Crystal & Symmetry & Case & Functional & Result & measured \\
\hline
monoclinic Ru₃Mg₂O₈ & C2/m & - & r²SCAN & bulk modulus 151 GPa & - \\
rhombohedral Nb₃TiO₆ & R3̄ & (101̄1) surface plane & r²SCAN & surface energy 0.92 J/m² & - \\
PrMo2Si2C & P4/mmm & - & r²SCAN & volume 16.2 Å³ per atom & volume 16.01 Å³/atom (295 K, diffraction) \\
Ba12Ir2Au5 & C2/m & - & r²SCAN & volume 42.3 Å³ per atom & - \\